First-principles data

Compound, Space group, Case, lab value, Theory, Remark, Result
Mg5In4Ga, P4/mmm, "Pb substituting for In (site 2 of 2), 1 in 16", -, TASK, doubtful, N(E) within ~0.4 eV of EF 0.299 states/eV per atom
Zr4CoNi3Si4, Pm, -, -, r²SCAN, -, crystallographic density Dx 6.662 g/cm3; average nearest-neighbour interatomic distance 2.463 Å; a 6.470 Å; length of lattice vector b 3.800 Å; unit cell dimension c 7.220 Å; interaxial angle β in the conventional cell 90.10 °
Ni3CuO, Pm-3m, "neutral O vacancy, 40-atom cell", -, PBEsol, -, average nearest-neighbor outward relaxation at the defect site -0.109 Å; displacement d_max of the most displaced host atom 0.109 Å
Pt4Ni, I4/m, "(110) slab, 12.9 Å film", -, r²SCAN, -, N(E) within ~0.2 eV of EF 1.214 states/eV per atom; spin polarization near EF -22.99 %; highest spin magnetic moment among all atomic sites 1.090 μB
Y3PbGeSi2, P-1, -, -, SOGGA, -, N(E) within ~0.4 eV of EF 0.461 states/eV per atom
Ni7Cu2, P-31m, -, -, PBEsol, -, N(E) within ~0.2 eV of EF 1.494 states/eV per atom; spin polarization near EF -73.13 %; Hill-averaged shear modulus GH 94.24 GPa; VRH-averaged elastic modulus E 246.8 GPa; elastic stiffness c11 373.0 GPa; elastic stiffness c12 149.8 GPa
AlB3P2As2, P3m1, "(11-20) surface, 8.4 Å film", -, r²SCAN, -, E_vac − E_VBM 5.09 eV
SnGe, P6_3mc, "(10-10) slab, 15.0 Å film, hydrogen-capped", -, HSE06, -, E_vac − E_CBM 3.90 eV
Y5Pd2Ag, Fmmm, "neutral Ag vacancy, 32-atom cell, from the pure elements", -, MS1, doubtful: it includes the strain energy of another functional's geometry, formation enthalpy 1.77 eV
SrCa5Zn6, Cmmm, -, -, PBEsol, without LO-TO splitting, maximum zone-center phonon frequency (no LO-TO splitting) 197 1/cm
α-UO3, P-3m1, "(10-10) surface, 9.8 Å film", bulk UO3 (P21): band gap = 2.17 eV (experimental value quoted from Idriss), N12-SX, -, calculated smallest valence-to-conduction band gap at the same k-point 3.608 eV
Mg2SiO4, P-3m1, "Pb substituting for Si, 1 in 4", "undoped Mg2SiO4 (forsterite, Pnma): band gap = 7.8 eV", HSE06, -, calculated widest band gap in the vicinity of the Fermi level 3.889 eV; calculated occupied-unoccupied gap 3.889 eV
Hf5Ti2C7, P-1, "neutral antisite titanium on the hafnium sublattice (site 1 of 3), 42-atom cell, from the pure elements", -, r²SCAN, -, formation enthalpy 0.40 eV
Nb3W4, R-3m, "neutral antisite tungsten on the niobium sublattice (next to 4 Nb and 4 W), 28-atom cell", -, PBEsol, -, N(E) within ~0.4 eV of EF 0.518 states/eV per atom
Sr2La2O5, Cmce, -, -, SOGGA, -, average electron effective mass 1.23 m_e
Ba2HfS2Se2, I4/mmm, -, -, r²SCAN, doubtful, average electron effective mass 0.28 m_e
Ni2PtF8, C2/m, "(100) slab, 9.2 Å film", -, r²SCAN+rVV10, not the ground state, highest spin magnetic moment among all atomic sites 1.748 μB
Sr2Ni4GeSi, P-3m1, "(10-10) slab, 7.0 Å film", -, HISS, doubtful: it includes the strain energy of another functional's geometry, surface energy 1.40 J/m^2
CaMg2Cu2, -, "(010) film, about 9 Å thick (on the ordered crystal's own axes), with Hg for the outermost Mg", -, HLE17, -, N(E) within ~0.2 eV of EF 0.603 states/eV per atom
La2Hf3O9, I23, "indium atom occupying a hafnium lattice site, 1 in 6", -, r²SCAN, doubtful, substitution energy 7.96 eV
BaSr3Zn2, P4mm, "(110) slab, 5.5 Å film", -, PET-OMat-S (machine-learned potential), -, surface energy 0.33 J/m^2
MnCo3B2, Fmm2, "(110) slab, 5.4 Å film", -, r²SCAN, -, calculated band-gap energy 0.00 eV
Ta3Mo, Fm-3m, "neutral antisite tantalum on the molybdenum sublattice, 32-atom cell", -, r²SCAN, -, average nearest-neighbor outward relaxation at the defect site 0.040 Å; displacement d_max of the most displaced host atom 0.040 Å
ZrNi2Si2, I4/mmm, "zinc atom occupying a nickel lattice site, 1 in 10", -, vdW-DF2, doubtful: it includes the strain energy of another functional's geometry, substitution energy 0.91 eV
HfTi2TaN4, P3m1, "niobium atom occupying a tantalum lattice site (site 2 of 2), 16.7% Nb", -, r²SCAN, -, N(E) within ~0.4 eV of EF 0.365 states/eV per atom
La3GeS2, P-3m1, "(11-20) slab, 8.5 Å film", -, LDA, -, N(E) within ~0.2 eV of EF 0.526 states/eV per atom
Hf4InSn, P4/mcc, "niobium atom occupying a hafnium lattice site, 1 in 16", -, MACE-MPA-0 (machine-learned potential), -, substitution energy 0.51 eV
Nb2Rh, I4/mcm, -, -, PET-MAD-S 1.6 (machine-learned potential), -, lowest zone-center optical phonon frequency (negative if imaginary) 100.5 1/cm
TiWNi2Si2, P2_1/m, "(010) slab, 3.6 Å film", -, HSE06, -, N(E) within ~0.2 eV of EF 0.422 states/eV per atom
CsPb2F5, I4/mmm, "neutral fluorine vacancy (2-fold site), 32-atom cell, from the pure elements", -, BLYP, doubtful: it includes the strain energy of another functional's geometry, formation enthalpy 5.12 eV
L10 CoNi, -, -, -, LDA, doubtful: it includes the strain energy of another functional's geometry, mixing energy relative to Ni and Co in the Fm-3m structure -4.370 meV per atom
SnGe5, Cmc21, "(110) surface, 12.3 Å film, hydrogen-capped", -, HSE06, -, calculated band-gap energy 1.36 eV